VGe3 (Pm-3n), neutral V-on-Ge antisite, 32-atom cell, Ge-rich by DFT (PBEsol) (remark: doubtful) → formation energy -1.34 eV
Bi2MnFeO6 (R3) by MS2 (remark: doubtful: the run may have ended in a false, metastable or unconverged electronic or spin state) → calculated band gap 0.72 eV
WGe$_{2}$(100) slab (I4/mmm, tetragonal), 8.3 Å thick film by r2SCAN meta-GGA → mean distance to the nearest neighbour 2.630 Å, distance between the film's outermost nuclei 6.753 Å, shortest distance between two atoms 2.547 Å
tungstenite (WS$_{2}$) (P6$_{3}$/mmc, hexagonal), freestanding sheet, 1L nanosheet by HSE06@PBE → calculated smallest direct gap 2.412 eV; vs observed: bulk WS2 (P63/mmc): smallest direct gap 1.98 eV (300 K, A exciton transition energy, exciton binding not added)
Bi$_{2}$O$_{2}$Se (I4/mmm, tetragonal) by DFT (PBE) → formation energy -0.95 eV per atom; vs observed: formation enthalpy -438 kJ/mol (give or take 0.035, at 298 K, from decomposition pressures)
PdSn4 (Ccce), (001) surface, 9.8 Å film by DFT (PBEsol) → work function 4.35 eV
NbMoS4 (P-3m1), As substituting for S (site 2 of 4), 12.5% As by r2SCAN+D3(BJ) → lattice constant a 3.205 Å, lattice constant c 25.18 Å, mean distance from the doped site to its 3 nearest neighbours 2.792 Å, change in volume per atom 0.266 %
chalcopyrite ZnGeAs2 (I-42d) by PET-OMAD-S+D3(BJ) (machine-learned potential) → volume 21.7 Å³ per atom; vs observed: volume 22.40 Å³/atom (diffraction)